First-principles data

[rev-vdW-DF2] NbW2MoSe8 (Pmm2): lattice parameter a = 3.342 angstrom, b = 12.92 angstrom, length of lattice vector c = 5.788 angstrom
[HSE06+D3(BJ)-ATM] tetragonal LiOH (P4/nmm): theoretical largest Eg near the Fermi energy = 6.216 eV, theoretical E_LUMO − E_HOMO = 6.216 eV
[DFT (LDA)] cubic TiGa3(111) surface (Pm-3m), 9.1 Å thin film (remark: doubtful: it includes the strain energy of another functional's geometry): surface energy = 0.80 J m⁻²
[vdW-DF-cx] hexagonal TaNbN2(11-20) surface (P-6m2), 4.4 Å thin film (remark: doubtful: it includes the strain energy of another functional's geometry): surface energy = 3.72 J m⁻²
[DFT-PBE] trigonal GaAlN2(11-20) surface (P3m1), 4.8 Å thin film: electron affinity (EA) = 3.91 eV
[DFT-PBEsol] rhombohedral Hf2Zr2CN3(11-20) surface (R3m), 8.1 Å thin film: surface energy = 3.14 J m⁻²
[PBE+D3(BJ)] La8O4Se3S5 (P1) (remark: doubtful: it includes the strain energy of another functional's geometry): ΔEf = -2.79 eV/atom
[PBEsol0] TlSe-type TlInTe2, Hg_Tl, 1 in every 8 substituted: theoretical E_LUMO − E_HOMO = 0.629 eV, net spin magnetization integrated over the cell = 1 Bohr magnetons, maximum atom-resolved spin moment = 0.117 Bohr magnetons
[HSEsol] sphalerite ZnTe(110) surface, 8.7 Å thin film: electron affinity (EA) = 3.30 eV; vs experiment: ZnTe (F-43m): electron affinity = 3.53 eV
[DFT-PBEsol] monoclinic Hf2TaC3 (C2/m): shortest interatomic distance = 2.238 angstrom
[DFT-r2SCAN] MgCd5Se6 (P3m1), neutral Cd vacancy (site 1 of 5), 48-atom cell (remark: doubtful: the moment doesn't fit the electron count, so bands are partly filled on this k-mesh): net spin magnetization integrated over the cell = 1.573 Bohr magnetons, maximum atom-resolved spin moment = 0.288 Bohr magnetons
[DFT-PBEsol] In3GaP2As2 (Amm2), neutral Ga-on-In antisite (site 2 of 2), 32-atom cell: theoretical E_LUMO − E_HOMO = 0.056 eV
[PBE+D4] trigonal Ga3AlAs3Sb(11-20) surface (P3m1), 10.3 Å thin film (remark: doubtful: it includes the strain energy of another functional's geometry): surface energy = 0.69 J m⁻²
[DFT-PBE] HfTa2C3 (P-3m1), (10-10) surface, 5.5 Å film: mean density of states in a window of roughly ±0.2 eV centred on EF = 0.524 states/eV per atom
[DFT-PBE] CuInO2 (R3m), (11-20) surface, 3.5 Å film: electron affinity (EA) = 4.35 eV
[rev-vdW-DF2] 3R-GaSe: ΔEf = -0.56 eV/atom; vs experiment: GaSe (phase not stated): formation enthalpy = -161.2 kJ/mol
[vdW-DF-cx] monoclinic Ta5NbN3 (Cm), O_N (site 2 of 2), 1 in every 9 substituted: mean density of states in a window of roughly ±0.4 eV centred on EF = 0.416 states/eV per atom
[PET-OMat-S (machine-learned potential)] rhombohedral Hf4CN3 (R-3m), neutral Va_N (site 1 of 2), 32-atom host supercell, chemical potentials taken from the elemental phases: ΔEf = 3.42 eV
[DFT (LDA)] CdI2-type FeCl2: volume per atom = 18.7 Å³/atom; vs experiment: FeCl2 (R-3m): volume = 21.91 Å³/atom (diffraction)
[DFT-PBEsol] L11 NiCu(10-10) surface, 4.9 Å thin film (remark: doubtful: it includes the strain energy of another functional's geometry): surface energy = 2.75 J m⁻²
[DFT-PBE] tetragonal LiBe2PbGe (P4/nmm), As_Ge, 1 in every 6 substituted: mean density of states in a window of roughly ±0.4 eV centred on EF = 0.199 states/eV per atom
[MS2] PtPdGeSi (Pmc21), (010) surface, 12.2 Å film: mean density of states in a window of roughly ±0.2 eV centred on EF = 0.377 states/eV per atom
[revTPSS] hexagonal ZrBeSi(11-20) surface (P6_3/mmc), 5.6 Å thin film: work function = 4.37 eV
[PBE0] In4GaP4As (Cm), neutral As-on-P antisite (site 3 of 4), 30-atom cell: theoretical largest Eg near the Fermi energy = 1.437 eV, theoretical E_LUMO − E_HOMO = 1.437 eV